First-principles data

PrB6 (praseodymium hexaboride) in Pm-3m, cubic by BLYP -> volume 10.4 Å³/atom [measured: volume 10.00 Å³/atom (diffraction)]
K2SiO3 in P21/c by r2SCAN+D3 -> volume 16.4 Å³/atom [measured: volume 16.80 Å³/atom (diffraction)]
lillianite Pb3Bi2S6 by optB86b-vdW -> lattice constant a 4.096 Å, lattice constant b 13.455 Å, lattice constant c 20.709 Å [measured: a = 4.09, b = 13.58, c = 20.51 Å (diffraction, on the paper's own axes)]
Os2Si3 in Pbcn by r2SCANh -> theoretical least direct gap 1.43 eV [measured: band gap 2.3 eV (direct, approximate)]
Cs2Hg3S4 in Ibam, orthorhombic by rev-vdW-DF2 -> volume 29.5 Å³/atom [measured: volume 29.19 Å³/atom (293 K, diffraction)]
antifluorite dirubidium sulfide in Fm-3m, cubic by BEEF-vdW -> volume 41.1 Å³/atom [measured: volume 37.31 Å³/atom (diffraction)]
CdSiP2 (cadmium silicon diphosphide) in I-42d, tetragonal, at the r2SCAN geometry by HISS -> theoretical least direct gap 2.27 eV [measured: smallest direct gap 2.71 eV (chalcopyrite, 90 K, thermoreflectance)]
wakefieldite-(Nd) (neodymium orthovanadate) by r2SCAN+D3 (remark: 4f levels left out) -> theoretical least direct gap 3.39 eV [measured: optical gap 3.72 eV (zircon, single crystal, 298 K, UV-vis absorption)]
PbB4O7 (lead tetraborate) in Pmn2_1, orthorhombic by DFT (PBE) -> volume 8.8 Å³/atom [measured: volume 8.58 Å³/atom (293 K, diffraction)]
alpha-samarium metal in R-3m, rhombohedral by rVV10 (remark: 4f moments left out) -> magnetic moment 0.00 μB/atom
KAg2SbS4 in I-42m, tetragonal by optB86b-vdW -> volume 24.9 Å³/atom [measured: volume 25.01 Å³/atom (diffraction)]
kesterite-type copper zinc tin sulphide by HSE06+D3 -> formation energy -0.58 eV/atom [measured: formation enthalpy -467.6 kJ/mol]
Ni3(BO3)2 in Pnnm by PBE+U (remark: in its own antiferromagnetic order) -> magnetic moment 0.00 μB/atom
ZrW2O8 (zirconium tungstate) in P2_13, cubic by vdW-DF2 -> lattice constant a 9.386 Å [measured: a = 9.155 Å (diffraction)]
Pb3O4 (trilead tetraoxide) in P4_2/mbc, tetragonal by PBE+D3 -> lattice constant a 8.883 Å, lattice constant c 6.719 Å [measured: a = 8.815, c = 6.565 Å (minium)]
tetragonal trinickel phosphide by DFT (r2SCAN) -> volume 10.7 Å³/atom [measured: volume 10.98 Å³/atom (diffraction)]
IrAs3 (iridium triarsenide) in Im-3, cubic by revPBE -> volume 20.0 Å³/atom [measured: volume 18.97 Å³/atom (diffraction)]
Ti5Si3 in P63/mcm by r2SCAN+D4 -> elastic constant C33 290 GPa, elastic constant C44 104 GPa, elastic constant C66 93.9 GPa [measured: C33 268 GPa (hexagonal Ti5Si3, 298 K), C44 93 GPa (hexagonal Ti5Si3, 298 K), C66 89.3 GPa (single crystal, rectangular parallelepiped resonance)]
scheelite-type lead tungsten oxide by revPBE -> electronic permittivity 4.55 [measured: electronic permittivity 4.3 (single crystal, in the basal plane, 293 K, infrared reflectivity oscillator fit)]
α-tungsten(VI) chloride by BEEF-vdW -> lattice constant a 6.459 Å, lattice constant c 17.604 Å [measured: a = 6.1, c = 16.71 Å (α)]
half-Heusler titanium cobalt antimonide in F-43m, cubic by DFT (r2SCAN) -> cohesive energy 4.62 eV per atom
Ba3NiTa2O9 (barium nickel tantalate) in P-3m1, trigonal by DFT (LDA) -> lattice constant a 5.657 Å, lattice constant c 6.965 Å [measured: a = 5.755, c = 7.075 Å (1:2 ordered hexagonal perovskite)]
NaSb in P21/c by SCAN -> volume 29.3 Å³/atom [measured: volume 29.80 Å³/atom (diffraction)]
Si-wadeite (potassium tetrasilicate) by DFT (PBEsol) -> theoretical least direct gap 5.03 eV
LuCd4O(BO3)3 in Cm, monoclinic by DFT (PBEsol) -> volume 11.7 Å³/atom [measured: volume 11.77 Å³/atom (293 K, diffraction)]
KEuPSe4 in P2_1/m, monoclinic by BLYP (remark: in its own antiferromagnetic order) -> magnetic moment 0.00 μB/atom
rock salt lanthanum monoselenide in Fm-3m, cubic by r2SCAN+rVV10 -> lattice constant a 6.080 Å [measured: a = 6.067 Å (fcc)]
spinel trigermanium tetranitride by MS2 -> bulk modulus 253 GPa [measured: bulk modulus 254 GPa (room-temperature compression curve)]
B2 ZrIr by HSE06+D3 -> formation energy -0.89 eV/atom
chalcopyrite AgFeSe2 by DFT (PBEsol) (remark: in its own antiferromagnetic order) -> magnetic moment 0.00 μB/atom
CuSiO3·H2O in R-3, rhombohedral by LAK -> isotropic shear modulus 42.4 GPa, isotropic Young's modulus 112 GPa, isotropic Poisson's ratio 0.317, elastic constant C11 158 GPa, elastic constant C12 78.2 GPa, elastic constant C13 66.3 GPa
IrSn2 in Fm-3m, cubic by rVV10 -> lattice constant a 6.506 Å [measured: a = 6.34 Å (fluorite, 298 K)]